Simulation summary

At the r2SCAN+D3(BJ)-ATM level, Li2InGaS4 (I-4, No. 82) shows an average volume per atom of 21.0 Å³ per atom.

At the SevenNet-0 (machine-learned potential) level, Sr2CdSb2 (Cmc2_1, No. 36) shows a formation energy per atom of -0.85 eV atom⁻¹.

At the DFT (LDA) level, germanium disulfide (I-42d, No. 122) (-1.5% isotropic strain within the (001) plane) (remark: doubtful: it relaxed to a cell whose proportions differ from the given one's by over 8%) shows an average volume per atom of 21.4 Å³ per atom. In the lab, unstrained GeS2 (I-42d) shows a volume of 22.88 Å³/atom (diffraction).

At the vdW-DF2 level, GaAlS2 (P-6m2, No. 187) shows an average volume per atom of 23.8 Å³ per atom.

At the DFT-HSE06 level, Zn2CdAl3Bi3Te3 (Cm, No. 8) shows an electron effective mass m* of 0.05 m_0.

At the DFT-HSE06 level, Sr2ScNbO6 (R-3, No. 148) shows a theoretical lowest direct band-gap energy E_dir of 4.737 eV.

At the RS-DDH level, post-perovskite magnesium metagermanate shows a theoretical E_gap of 5.69 eV. Measurements on MgGeO3 (Pbca) find an optical gap of 5.68 eV (polycrystal, 295 K, diffuse reflectance).

According to DFT-r2SCAN, LaZnPN (R3m, No. 160) has a crystallographic density D_x of 5.231 g/cm³, an average nearest-neighbour interatomic distance of 2.168 Å, an a of 3.954 Å, a length of lattice vector c of 17.54 Å and an average distance from the P site to its 3 nearest neighbors of 2.456 Å.

According to DFT (LDA), CsNaMg2SbAs (Imm2, No. 44) has an electron effective mass m* of 0.13 m_0.

At the AM05 level, TiNbCu2 (P4/mmm, No. 123) shows an average volume per atom of 14.1 Å³ per atom.

At the DFT-PBEsol level, Mg3STe2 (P-3m1, No. 164) (remark: without LO-TO splitting) shows a maximum zone-center phonon frequency (no LO-TO splitting) of 302 cm-1.

At the DFT-r2SCAN level, Ba8Sb3P (Amm2) shows an average distance from P to its 9 nearest neighbors of 3.591 Å.

At the MACE-MPA-0 (machine-learned potential) level, In3BN3P (P3m1) (-2% biaxial strain in the (11-20) plane) shows an average volume per atom of 15.1 Å³ per atom.

At the DFT-PBEsol level, Fr2AgGaF6 (Fm-3m, No. 225) (remark: doubtful) shows a reciprocal of the direction-averaged inverse hole effective mass of 2.255 m_0.

According to DFT (LDA), PtAu (R-3m, No. 166) has a DOS near E_F (about ±0.4 eV) of 0.702 states/eV per atom.

At the PBEsol+D3(BJ) level, Al5PAs4 (I-4m2, No. 119) (remark: doubtful) shows an electron effective mass m* of 0.33 m_0.

According to r2SCAN+D3(BJ), SiO2 (I-42d) has a lowest zone-center optical phonon frequency (negative if imaginary) of 154.5 cm-1, an ε_∞ (isotropic average) of 2.184, a direction-averaged n(0) of 1.478 and a birefringence n_∥ − n_⊥ relative to the optic axis of 0.005. Experiment gives SiO2 (phase not stated) an electronic permittivity of 2.3 (square of refractive index) and a size of the birefringence of 0.009. Experiment gives SiO2 (quartz) a refractive index of 1.544 (white light).

According to DFT-r2SCAN, TaSb4 (C2/c, No. 15) (remark: without LO-TO splitting) has a maximum zone-center phonon frequency (no LO-TO splitting) of 198 cm-1.

At the vdW-DF-cx level, LaIrH6 (R-3m, No. 166) shows a theoretical lowest direct band-gap energy E_dir of 2.836 eV.

At the DFT-HSE06 level, Ti3Mo2Al (P4/mmm) shows a DOS near E_F (about ±0.4 eV) of 0.715 states/eV per atom.

According to DFT-HSE06, Zr4V2C3 (P31m, No. 157) has a theoretical E_gap of 0.00 eV.

According to DFT-HSE06, Na2TlSbSe4 (I-42m) has a formation energy per atom of -0.67 eV atom⁻¹.

At the TM level, ScHf4Ti (Amm2, No. 38) (-2.4% isotropic strain within the (100) plane) shows an average volume per atom of 20.6 Å³ per atom.

According to r2SCAN+SOC, CaBiTe3 (C2/m, No. 12) has a theoretical lowest direct band-gap energy E_dir of 0.545 eV.

At the DFT-HSE06 level, CaHgO2 (R-3m, No. 166) shows a theoretical E_gap of 3.80 eV.

According to DFT-PBEsol, Mn4SSeTe2 (R3m, No. 160) has a formation energy per atom of -0.05 eV atom⁻¹.

According to rVV10, SrCa3P2 (R-3m, No. 166) has an elastic stiffness constant C33 of 23.85 GPa, an elastic stiffness constant C44 of 4.89 GPa, a maximum zone-centre vibrational frequency of the computational cell of 280.9 cm-1, a ΔE_mix vs. R-3m Sr2P and R-3m Ca2P of 1.732 meV atom⁻¹, a ν_H of 0.277 and a longitudinal sound velocity v_l (polycrystalline) of 4.038 km/s.

At the DFT-PBEsol level, NiAg (R-3m) shows an elastic stiffness constant C12 of 125.8 GPa, an elastic stiffness constant C13 of 98.55 GPa, an elastic stiffness constant C33 of 246.3 GPa, an elastic stiffness constant C44 of 40.70 GPa, a highest spin moment of any atom of 0.569 Bohr magnetons and a ν_H of 0.352.

According to DFT-PBEsol, VAu3 (Pm-3m, No. 221) has a bulk modulus of 162 GPa.

At the r2SCAN50 level, lithium indium diselenide (P-4m2, No. 115) shows a theoretical lowest direct band-gap energy E_dir of 4.771 eV. Measurements on LiInSe2 (Pna21) find a band gap of 2.85 eV.

According to DFT-PBEsol, Cs2LuAgBr6 (Fm-3m, No. 225) has an electron effective mass m* of 0.25 m_0.

According to B1WC, Mg2ZnCdTe4 (Pm, No. 6) ((001) plane strained biaxially by +2.4%, remaining dimensions unchanged) has a theoretical E_gap of 2.12 eV.